DFT results

Crystal	Symmetry	Case	observed	Functional	Remark	Result
magnesium metasilicate (MgSiO₃)	C2/m	neutral F at an interstitial site, periodic cell with 30 atoms	undoped MgSiO3 (enstatite, Pbca): band gap 8.8 eV (300 K, normal-incidence specular reflectance)	HSE06 hybrid DFT	doubtful: the run may have ended in a false, metastable or unconverged electronic or spin state	calculated width of the largest electronic gap close to EF 3.713 eV; calculated HOMO-LUMO energy gap ΔEHL 0.000 eV; net μ_spin per cell 0.000 μB; maximum local spin moment 0.000 μB
B₆PN₅	P31m	-	-	HSE06 hybrid DFT	-	calculated width of the largest electronic gap close to EF 4.721 eV; calculated HOMO-LUMO energy gap ΔEHL 4.721 eV
MgZn₃O₄	I222	F on the O site, 1-in-16 doping, with -1.5% equibiaxial strain parallel to (100)	Mg0.25Zn0.75O (alloy, wurtzite, P63mc): band gap 3.8 eV (film, 300 K, optical absorption)	DFT-LDA	-	calculated width of the largest electronic gap close to EF 1.229 eV; calculated HOMO-LUMO energy gap ΔEHL 0.000 eV
SnSi₄C₅	P3m1	Ga on the Si site (site 3 of 4), 8.33% Ga substitution	-	GFN1-xTB (tight binding)	-	calculated width of the largest electronic gap close to EF 2.054 eV; calculated HOMO-LUMO energy gap ΔEHL 0.000 eV
Y₂Sc₃InN₆	C2/m	neutral vacant Sc site (site 1 of 2), periodic cell with 24 atoms	-	PBE0	doubtful: the moment doesn't fit the electron count, so bands are partly filled on this k-mesh	calculated width of the largest electronic gap close to EF 1.130 eV; calculated HOMO-LUMO energy gap ΔEHL 0.000 eV; net μ_spin per cell 1.333 μB; maximum local spin moment 0.353 μB
BaSr₃F₈	Pm3̄m	neutral vacant F site, periodic cell with 24 atoms	-	r2SCAN meta-GGA	-	calculated width of the largest electronic gap close to EF 5.477 eV; calculated HOMO-LUMO energy gap ΔEHL 0.801 eV
HgZnSSe	R3m	Cl substituting for Se, 14.3% Cl	-	PBEsol+D3(BJ)	-	calculated width of the largest electronic gap close to EF 0.430 eV; calculated HOMO-LUMO energy gap ΔEHL 0.000 eV
SnSi₂	I4̄m2	In on the Sn site, 1 out of 10	-	r2SCAN meta-GGA	-	calculated width of the largest electronic gap close to EF 0.316 eV; calculated HOMO-LUMO energy gap ΔEHL 0.000 eV
Li₂BaMgP₂O₈	P3̄	As on the P site, 1 out of 6	-	revPBE	-	calculated width of the largest electronic gap close to EF 5.057 eV; calculated HOMO-LUMO energy gap ΔEHL 5.057 eV
In2AlP3	P3m1	As substituting for P (next to 4 In), 1 in 12	-	GGA-PBE	-	calculated width of the largest electronic gap close to EF 0.920 eV; calculated HOMO-LUMO energy gap ΔEHL 0.920 eV
defect chalcopyrite ZnGa2Te4	I-4	-	band gap 1.35 eV (defect chalcopyrite, 298 K, structure uncertain)	PBE0@PBE	-	calculated width of the largest electronic gap close to EF 2.473 eV; calculated HOMO-LUMO energy gap ΔEHL 2.473 eV
Cd₆S₅Se	P3m1	-	-	PBE0	-	calculated width of the largest electronic gap close to EF 2.523 eV; calculated HOMO-LUMO energy gap ΔEHL 2.523 eV
lead zirconate titanate 50/50 (Pb₂ZrTiO₆)	P4mm	neutral Li at an interstitial site, periodic cell with 30 atoms	-	GGA-PBE	-	calculated width of the largest electronic gap close to EF 2.347 eV; calculated HOMO-LUMO energy gap ΔEHL 0.000 eV
MgHgZn₂S₄	P3m1	As on the S site (next to 3 Hg and 1 Zn), 1 out of 16	-	HSE06 hybrid DFT	doubtful	calculated width of the largest electronic gap close to EF 1.205 eV; net μ_spin per cell 0.000 μB; maximum local spin moment 0.000 μB
Sc₃In₂N₅	C2/m	O on the N site (next to 4 In and 2 Sc), 1 out of 15	-	GGA-PBE	-	calculated width of the largest electronic gap close to EF 1.196 eV; calculated HOMO-LUMO energy gap ΔEHL 0.000 eV
2H-molybdenum(IV) telluride	P6₃/mmc	W on the Mo site, 1-in-8 doping, with +2% equibiaxial strain parallel to (0001)	undoped MoTe2 (2H, P63/mmc): band gap 1.0 eV (indirect, bulk)	rev-vdW-DF2	-	calculated width of the largest electronic gap close to EF 0.627 eV; calculated HOMO-LUMO energy gap ΔEHL 0.627 eV